Simulation summary

Compound; Symmetry; System; Functional; Remark; Result; measured
alpha-PbO2-type GeO2; Pbcn; +1.5% biaxial strain in the (001) plane, other dimensions held; PET-MAD-S 1.6+D3(BJ) (machine-learned potential); -; "E(ε) − E(0) 7.034 meV atom⁻¹; mean in-plane stress σ∥ (positive = tensile) 7.958 GPa"; -
Ta5Mo; Cmmm; -; PET-OMAD-S (machine-learned potential); -; "VRH shear modulus G 43.55 GPa; Young's modulus (Voigt–Reuss–Hill average) 121.3 GPa; VRH Poisson's ratio 0.393; polycrystalline longitudinal elastic wave velocity vl 3.919 km/s; transverse acoustic velocity vT in polycrystalline form 1.645 km/s; Debye temperature ΘD from the average sound velocity 214.5 K"; -
Fe-Al-Pb compound Fe3Al2Pb; No. 187; -; GGA-PBEsol; -; "elastic stiffness coefficient c13 52.81 GPa; elastic stiffness coefficient c33 256.5 GPa; elastic stiffness coefficient c44 57.89 GPa; maximum site-projected spin moment 1.879 Bohr magnetons; VRH Poisson's ratio 0.273; polycrystalline longitudinal elastic wave velocity vl 5.396 km/s"; -
CaPtP; P63/mmc; -; GGA-PBEsol; -; bulk modulus K 101 GPa; -
strontium oxide (SrO2); No. 71; +2% uniaxial strain along [100]; HSE; -; atomic volume 15.4 A^3/atom; unstrained SrO2 (I4/mmm): volume 13.76 Å³/atom (diffraction)
Cr-Rh-Sn compound CrRh2Sn; No. 139; -1% uniaxial strain along [110]; HSE03; -; net spin moment 0.00 μB per atom; -
tantalum hafnium molybdenum phosphide (Ta2Hf2MoP5); No. 187; -; AM05; -; atomic volume 15.9 A^3/atom; -
Mn-Co compound MnCo; No. 221; -; GGA-PBEsol; without LO-TO splitting; top zone-centre optical mode 274 1/cm; -
MgTi2Mo; P4/mmm; -; PET-OMat-S (machine-learned potential); -; lowest ω_opt(Γ) (< 0 if imaginary) 126.7 1/cm; -
Rh-Pt-Sn compound RhPt2Sn; No. 123; -1.2% uniaxial strain along [110]; GGA-PBEsol; without LO-TO splitting; top zone-centre optical mode 207 1/cm; -
CuFe2IO6; No. 146; -; vdW-DF2; -; maximum site-projected spin moment 3.623 Bohr magnetons; -
AuGeInO4; No. 82; on the lattice of AgInGeO4; GGA-PBEsol; -; "⟨dNN⟩ 1.889 Å; average distance from the Au site to its 4 nearest neighbors 2.331 Å"; -
ilmenite NiO3Ti; No. 148; -; HSE; not the ground state; "cell parameter a 5.023 Å; c 13.79 Å; calculated density 5.113 g/cm3; ⟨dNN⟩ 1.896 Å; shortest Ni nearest-neighbour distance 2.051 Å; longest Ni bond length in the first coordination shell 2.104 Å"; a = 5.044, c = 13.819 Å (ilmenite), density 5.08 g/cm³
cesium potassium sulfide (CsKS); No. 166; -; GGA-PBEsol; -; ΔEf -1.07 eV/atom; -
ordered AlP0.5Sb0.5; No. 166; -; BEEF-vdW; -; atomic volume 19.9 A^3/atom; -
Ca-Sc-Zn compound CaScZn4; No. 47; +1% biaxial strain in the (001) plane; HSE; -; "density of electronic states g(E) within roughly 0.2 eV on either side of the Fermi level 0.452 states/eV per atom; E(ε) − E(0) 1.498 meV atom⁻¹; mean in-plane stress σ∥ (positive = tensile) 1.181 GPa"; -